Computed values

[HSE] orthorhombic In2IrBa in #63, (110) facet, film thickness 4.1 Å (remark: doubtful: it includes the strain energy of another functional's geometry): surface energy per unit area = 0.74 J/m2
[HSE] orthorhombic Ga2Zn6Mg in #71, (010) facet, film thickness 7.4 Å: vacuum work function = 4.25 eV
[LDA] Ti2MnFePt2Al2 in P-4m2: N(E) within ~0.4 eV of E_F = 0.522 states/eV per atom, spin polarization near E_F = 18.92 %, maximum spin magnetic moment on a single atom = 1.075 μB
[OFR2] monoclinic ZrSc3 in #12: N(E) within ~0.4 eV of E_F = 1.578 states/eV per atom
[r²SCAN] hexagonal Ni4Zr3Si2 in #189, (10-10) facet, film thickness 5.4 Å: surface energy per unit area = 2.36 J/m2
[PBEsol+DMFT] tetragonal MoNb2Si2 in #127: highest long-lived on-site d-electron moment in the paramagnetic (PM) phase = 0.170 μB, largest instantaneous d-shell magnetic moment = 1.765 μB, quasiparticle mass enhancement = 1.127
[HSE] tetragonal NbTl2CsTe4 in #121, (100) facet, film thickness 16.4 Å: CBM depth below vacuum = 3.68 eV
[GGA-PBEsol] ScAu5 in P-62m, Ga substituting for Au (next to 10 Au and 2 Sc), 1 in 30: N(E) within ~0.4 eV of E_F = 0.478 states/eV per atom
[r²SCAN] orthorhombic Ir11TaNb4 in #38, near configuration: shortest Ta···Ta pair distance d_min = 2.890 angstrom
[rev-vdW-DF2] W3Mo2S5Se5 in Cm, neutral S-on-Se antisite (site 2 of 5), 30-atom cell: calculated maximum gap around the Fermi energy = 0.937 eV, calculated energy of the lowest unoccupied state relative to the highest occupied state = 0.937 eV
[r²SCAN] MgZnGa2Al2O8 in Imm2, neutral O vacancy (next to 1 Al, 2 Ga and 1 Mg), 28-atom cell, from the pure elements: formation enthalpy = 6.18 eV
[GGA-PBEsol] orthorhombic ZnZr2N in #63, (100) facet, film thickness 6.5 Å (remark: doubtful: the cells may differ in a second way, such as a distortion that only some of them made, so their differences needn't come from the stated change): surface energy per unit area = 2.20 J/m2
[PET-OMat-S (machine-learned potential)] monoclinic ZnPt2Si2 in #12, (110) facet, film thickness 12.4 Å: surface energy per unit area = 1.18 J/m2
[HSE] monoclinic Zn9Zr2Y in #12, Na substitutional on Zr, substitution level 1/6: N(E) within ~0.4 eV of E_F = 0.455 states/eV per atom
[PET-OMat-S (machine-learned potential)] Al3Ga5P4As4 in P-1: bulk modulus K = 59 GPa
[r²SCAN+D3(BJ)] ZrSSe in P2/m, sheet, 2 layers: CBM depth below vacuum = 5.35 eV
[vdW-DF2] purple plague (Al2Au) in #225, (311) facet, film thickness 5.4 Å: vacuum work function = 4.59 eV
[r²SCAN+D3(BJ)] monoclinic Mo3WS7Te in #6, neutral S monovacancy (site 7 of 7), simulation box of 24 atoms: mean outward NN displacement Δr around the defect = -0.025 angstrom, greatest distance moved by any host atom = 0.077 angstrom
[r²SCAN] orthorhombic PtNi5CoFe in #71: density = 10.87 g/cm3, nearest-neighbor distance averaged over all atoms = 2.534 angstrom, lattice parameter a = 5.068 angstrom, b-axis lattice constant = 5.079 angstrom, unit-cell parameter c = 7.163 angstrom, mean Pt–neighbor distance (12 nearest neighbors) = 2.535 angstrom
[r²SCAN] hexagonal In5Sr in #191, (10-10) facet, film thickness 13.4 Å: N(E) within ~0.2 eV of E_F = 0.611 states/eV per atom
[N12] Cu2ZnSnSe3Te in Cm: N(E) within ~0.4 eV of E_F = 0.157 states/eV per atom
[SOGGA] trigonal ZrLi2F6 in #162: calculated E_gap = 6.87 eV
[r²SCAN] orthorhombic InBaP in #62, Sb substitutional on P, substitution level 1/8: substitutional energy = 0.34 eV
[vdW-DF-cx] rhombohedral Sn4MgTe5 in #166, (11-20) facet, film thickness 4.4 Å (remark: doubtful: it includes the strain energy of another functional's geometry): surface energy per unit area = 0.34 J/m2
[MACE-MPA-0 (machine-learned potential)] LiNbO3-type TiMgO3: bulk modulus K = 155 GPa; vs observed: TiMgO3 (R-3): bulk modulus 161 GPa (single crystal, high-pressure single-crystal X-ray diffraction)
[r²SCAN] EuPdP in P63/mmc, (11-20) surface, 4.1 Å film: spin polarization near E_F = 52.83 %, maximum spin magnetic moment on a single atom = 6.760 μB
[LDA] monoclinic Al2GaIn3As6 in #8 (remark: doubtful: it includes the strain energy of another functional's geometry): heat of formation = -0.30 eV atom⁻¹
[HSE] trigonal TiNa2F6 in #162, neutral F monovacancy, 27 atoms per supercell, pure elements as reference (remark: doubtful: it includes the strain energy of another functional's geometry): formation enthalpy = 5.08 eV
[r²SCAN] Ca2ScPt4Si3 in C222, neutral O interstitial, 30-atom cell, from the pure elements (remark: doubtful: it includes the strain energy of another functional's geometry): formation enthalpy = -3.08 eV
[r²SCAN] hexagonal Sc2SeS in #194, neutral Se monovacancy, 32 atoms per supercell, pure elements as reference: formation enthalpy = 4.54 eV
[r²SCAN] inverse perovskite SnYb3O, Sb substitutional on Sn, substitution level 1/8 (remark: doubtful): N(E) within ~0.4 eV of E_F = 5.056 states/eV per atom
[r²SCAN] Zr4RhGa in I422, (100) surface, 13.3 Å film: surface energy per unit area = 1.95 J/m2